Computed values

formula; symmetry; system; functional; remark; result; experimental value
MnFePt; P3m1, No. 156; -; SevenNet-0 (machine-learned potential); -; lowest optical phonon at the zone centre (negative if imaginary) 74.02 cm⁻¹; -
CsCl-type thallium(I) iodide; Pm3̄m, No. 221; -; GGA-PBE; -; volume 39.1 Å³/atom; volume = 36.99 Å³/atom (diffraction)
ordered Ga₀.₈Al₀.₂As; Cm, No. 8; uniaxial strain ε = -1% along [010]; GGA-PBE; -; volume 23.8 Å³/atom; -
Ba₄AlSn₃; Pmm2, No. 25; -; GGA-PBE; -; formation energy -0.59 eV/atom; -
PdSe₂ (palladium diselenide); Pa3̄, No. 205; (110) plane strained biaxially by -0.75%; GGA-PBEsol; -; volume 19.8 Å³/atom; unstrained PdSe2 (Pbca): volume = 21.20 Å³/atom (diffraction)
HfZrSnS₆; -; nanosheet, isotropic in-plane strain of +2.4%; HSE; -; electron affinity 5.85 eV; -
ordered BaZr₀.₅Ti₀.₅O₃; Pmm2, No. 25; -; optB86b-vdW; -; calculated band gap 2.32 eV; BaZr0.5Ti0.5O3 (alloy, Pm-3m): band gap = 3.3 eV (diffuse reflectance)
GeS; -; sheet; GGA-PBE; -; electron affinity 3.35 eV; -
GeSi₂O₆; C2, No. 5; (001) plane strained biaxially by -2%; GGA-PBE; doubtful; hole mass (harmonic mean over directions) 3.785 m_e; -
ZrSn₃S₆Te₂; Cm, No. 8; (001) plane strained biaxially by +3.6%; GGA-PBE; -; "longest distance from Zr to its first shell of neighbours 2.598 Å; strain normal to the (001) plane -1.316 %"; -
TlCuO; Cmcm, No. 63; -; GGA-PBEsol; -; formation energy -0.45 eV/atom; -
ordered Li₃OCl₀.₅Br₀.₅; P4/mmm, No. 123; -; r2SCAN+D4; "doubtful; without LO-TO splitting"; highest zone-center phonon 609 cm-1; -
MgBrI; P3m1, No. 156; uniaxial strain ε = -1.6% along [112̄0]; PBE+D3(BJ); -; "energy relative to the unstrained cell 1.281 meV/atom; uniaxial stress, positive in tension -0.837 GPa"; -
Ga3AlAs3Sb; Cm; +3.6% shear strain between [010] and [100]; GGA-PBEsol; -; "energy relative to the unstrained cell 3.022 meV/atom; shear stress 1.106 GPa"; -
Ti5NbN6; P-3m1; +1.5% uniaxial strain along [1-100]; rev-vdW-DF2; -; calculated band gap 0.00 eV; -
MnPSe₃ (manganese phosphorus triselenide); -; nanosheet; rSCAN; not the ground state; calculated band gap 0.00 eV; -